DFT results

1. LaCuGa2Al4 (P4/mmm): r2SCAN density of states within about 0.2 eV of the Fermi energy 0.227 states/eV per atom
2. Zr3MoPd2Si3 (Amm2): PBEsol density of states within about 0.2 eV of the Fermi energy 0.496 states/eV per atom, Voigt–Reuss–Hill shear modulus 79.19 GPa, Young's modulus (Voigt–Reuss–Hill average) 207.2 GPa, Hill-averaged Poisson ratio 0.308, aggregate compressional wave velocity V_P 6.135 km s⁻¹, polycrystalline transverse sound velocity 3.230 km s⁻¹
3. MgNb2Ni3 (P4/mmm): HSEsol density of states within about 0.2 eV of the Fermi energy 0.445 states/eV per atom
4. Ni5SnSb (P4/mmm): vdW-DF3-opt1 density of states within about 0.2 eV of the Fermi energy 0.520 states/eV per atom
5. Au6LiAg (Cmmm): BEEF-vdW density of states within about 0.2 eV of the Fermi energy 0.303 states/eV per atom
6. 1T-vanadium ditelluride, [1-100]–[11-20] shear strain: +2.25%: r2SCAN density of states within about 0.2 eV of the Fermi energy 0.510 states/eV per atom, mean Fermi velocity ⟨v_F⟩ 3.161 10⁵ m/s, spin polarisation near the Fermi level 59.95 %, maximum site-projected spin moment 1.637 μ_B
7. Sr2Cr3As2O2 (I-4m2), under an applied pressure of 8 GPa: LDA+U density of states within about 0.2 eV of the Fermi energy 0.281 states/eV per atom, spin polarisation near the Fermi level 7.83 %, maximum site-projected spin moment 3.748 μ_B [measured: Sr2Cr3As2O2 (I4/mmm) at ambient pressure: ordered moment = 2.19 μB (for Cr, 4 K, neutron powder diffraction)]
8. CaLuRh2 (P4/mmm): OFR2 (remark: doubtful) density of states within about 0.2 eV of the Fermi energy 0.389 states/eV per atom, mean Fermi velocity ⟨v_F⟩ 6.463 10⁵ m/s
9. RhPt2 (P-3m1): WC density of states within about 0.2 eV of the Fermi energy 1.833 states/eV per atom, mean Fermi velocity ⟨v_F⟩ 3.596 10⁵ m/s
10. In2GeS (R-3m), cell parameters taken from In2SiS: PBEsol density of states within about 0.2 eV of the Fermi energy 0.391 states/eV per atom, mean Fermi velocity ⟨v_F⟩ 8.464 10⁵ m/s
11. YbNi2Si2 (I4/mmm): HSE06 density of states within about 0.2 eV of the Fermi energy 0.487 states/eV per atom
12. ordered Sr0.5Ca0.5Fe2Ge2 (Cmmm): r2SCAN density of states within about 0.2 eV of the Fermi energy 0.431 states/eV per atom, spin polarisation near the Fermi level 5.23 %, maximum site-projected spin moment 2.807 μ_B
13. Ta4CP2N (P-3m1): vdW-DF3-opt2 density of states within about 0.2 eV of the Fermi energy 0.457 states/eV per atom
14. TiAu4 (I4/m), uniaxial [100] strain of -0.75%: LDA density of states within about 0.2 eV of the Fermi energy 0.714 states/eV per atom
15. SrRh2Sn2 (I4/mmm): r2SCAN density of states within about 0.2 eV of the Fermi energy 0.364 states/eV per atom, orientationally averaged unscreened plasma frequency 3.886 eV, Drude ħω_p (ab-plane component) 3.427 eV, c-axis unscreened plasma energy 4.670 eV, ρ_0λ averaged over transport directions 21.52 10⁻¹⁶ Ω m², in-plane ρλ product 23.85 10⁻¹⁶ Ω m²
16. Ti6Al2As (P-62m): LDA density of states within about 0.2 eV of the Fermi energy 0.871 states/eV per atom